Computed values

crystal	symmetry	system	method	result	experiment
AlSc2N3	Immm, no. 71	(001) biaxial strain, ε = -3%	DFT (r2SCAN)	electron effective mass 0.33 m0	-
rutile SnO2	P42/mnm	-	DFT-PBEsol	average volume per atom 12.7 Å³ per atom	volume 11.92 Å³/atom (diffraction)
ZnMgO2	P3m1, no. 156	-	PBEsol+D3(BJ)	theoretical Eg (direct) 1.801 eV	ZnMgO2 (alloy, P63mc): band gap 4.5 eV (film)
Ag3Cd	I4/mmm, no. 139	-	DFT (LDA)	theoretical E_gap 0.00 eV	-